Calculated properties

We ran DFT-r2SCAN on w-boron arsenide (under biaxial strain of +2.4% in the (0001) plane) and found that its V/N is 14 Å³/atom. Measurements on unstrained BAs (F-43m) find a volume of 13.63 Å³/atom (diffraction).

When Cr8AgO13 (R-3) is calculated with PBE+U, the V/N is 11 Å³/atom.

When FeScO3 (R32) is calculated with DFT-PBEsol, the V/N is 11 Å³/atom.

We ran DFT (LDA) on TaNbC2 (P-6) and found that its V/N is 12 Å³/atom.

We ran EAM (force field) on tantalum (Im-3m) and found that its V/N is 18 Å³/atom. Experiment gives it a volume of 18.01 Å³/atom (diffraction).

When scandium tantalate (P-4m2) (under 2.5 GPa) is calculated with DFT (LDA), the V/N is 10 Å³/atom.

When Mg2STe (P4/mmm) (under 8 GPa) is calculated with MACE-MPA-0 (machine-learned potential), the V/N is 20 Å³/atom.

When Ta5NbN3 (Cm) is calculated with MACE-MPA-0 (machine-learned potential), the V/N is 14 Å³/atom.

We ran DFT-r2SCAN on AuCu3Sn4 (C2) (under biaxial strain of -1% in the (001) plane) and found that its V/N is 20 Å³/atom.

When Ni4SiGeO8 (F-43m) (under biaxial strain of -4.5% in the (001) plane) is calculated with DFT-PBE, the V/N is 9 Å³/atom.

When omega-phase titanium is calculated with EAM (force field), the V/N is 18 Å³/atom. When Ti (P63/mmc) is measured, the volume is 17.66 Å³/atom (diffraction).

When PbFCl-type bismuth oxybromide is calculated with PBE+D3(BJ), the V/N is 21 Å³/atom. Measurements on it find a volume of 20.64 Å³/atom (diffraction).

When InGaN2 (P3m1) (uniaxial strain ∥ [1-100]: -0.75%) is calculated with PET-MAD-S 1.6 (machine-learned potential), the V/N is 13 Å³/atom.

We ran CHGNet 0.3.0 (machine-learned potential) on InGaO3 (R32) (under biaxial strain of -2.25% in the (10-10) plane) and found that its V/N is 11 Å³/atom. In experiments on unstrained InGaO3 (P63/mmc), the volume is 11.42 Å³/atom (diffraction).

We ran PET-OMat-S (machine-learned potential) on niobium pentoxide (Pmm2) and found that its V/N is 13 Å³/atom. Experimentally, Nb2O5 (C2/c) has a volume of 11.91 Å³/atom (diffraction).

We ran SevenNet-0 (machine-learned potential) on alpha-alumina (R-3c) (under biaxial strain of -1.2% in the (0001) plane) and found that its V/N is 9 Å³/atom. In the lab, unstrained Al2O3 (R-3c) shows a volume of 8.47 Å³/atom (diffraction).